α-WCl₆ by rVV10 (remark: without LO-TO splitting) => highest optical phonon frequency at Γ 386 cm-1; vs measured: highest zone-centre phonon 409 cm⁻¹ (powder, 295 K, FT-Raman)
Zn₅S₂SeTe₂ [Cm, no. 8] by SevenNet-0 (machine-learned potential) => K0 54 GPa
cubic perovskite BaMoO₃ [Pm-3m, no. 221] by HSE => calculated Eg 0.00 eV
monoclinic BaCO3 [P21/m], at 12 GPa by HSE => calculated lowest direct bandgap 6.795 eV
MgAgP [P4/nmm] by TM => formation energy -0.29 eV atom⁻¹
ZrIn2Si [I4/mmm] by PET-OMat-S (machine-learned potential) => atomic volume 20.7 A^3/atom
CsZnAs [C2/m, no. 12], pressure: 4 GPa by HSE => calculated lowest direct bandgap 1.816 eV
Hg3Zn4S7 [I-4m2] by PET-OMAD-S (machine-learned potential) => formation energy -0.54 eV atom⁻¹